Computed values

- MnAlN2 [I-42d, no. 122]: r²SCAN volume 10.9 Å^3/atom
- NiSeO4 [Cmcm]: r²SCAN volume 11.6 Å^3/atom; vs experiment: volume 11.58 Å³/atom (diffraction)
- LiTbS2 [R-3m, no. 166]: r2SCAN+rVV10 volume 20.3 Å^3/atom
- TiSnO3 [R-3, no. 148]: r2SCAN+U volume 16.2 Å^3/atom
- Y3Fe8Al [R3m, no. 160]: r²SCAN volume 16.0 Å^3/atom
- Cs4KGdO4 [R3, no. 146]: PBE volume 31.1 Å^3/atom
- CaMnFeGe2 [Cmme, no. 67]: r²SCAN volume 18.3 Å^3/atom
- delafossite LaCuO2: r²SCAN volume 18.1 Å^3/atom; vs experiment: volume 18.10 Å³/atom (diffraction)
- CuTiCl6 [P-421m]: r2SCAN+U+rVV10 volume 26.9 Å^3/atom
- CeMg8Zn [C2/m, no. 12]: r²SCAN volume 22.5 Å^3/atom
- AgBiS2 [R-3m, no. 166]: r²SCAN volume 22.2 Å^3/atom; vs experiment: AgBiS2 (P-3m1): volume 22.79 Å³/atom (diffraction)
- LuRuO4 [P2_1/c, no. 14]: r²SCAN volume 11.8 Å^3/atom
- Th2Ni3IrGe4 [P4mm]: r²SCAN volume 17.1 Å^3/atom
- BaAg2CdSb2 [R-3m, no. 166]: r2SCAN+rVV10 volume 27.6 Å^3/atom
- Cu2SnBr2Cl4 [P1]: HSE06 volume 28.9 Å^3/atom
- VO(BO3) [P3m1, no. 156]: PBE volume 20.5 Å^3/atom